Q: What does r2SCAN+rVV10 give for antifluorite dimagnesium silicide?
A: The formation energy from the elements is -0.20 eV atom⁻¹.
Experiment gives Mg2Si (Fm-3m) a formation enthalpy of -67 kJ/mol, or -0.23 eV/atom.

Task: estimate the HSE06 result for Mg4Nb2O9 (P21/c).
Answer: formation energy from the elements -2.76 eV atom⁻¹
In the lab, Mg4Nb2O9 (P-3c1) shows a formation enthalpy of -4424 kJ/mol (powder, DSC heat of reaction of MgO with Nb2O5).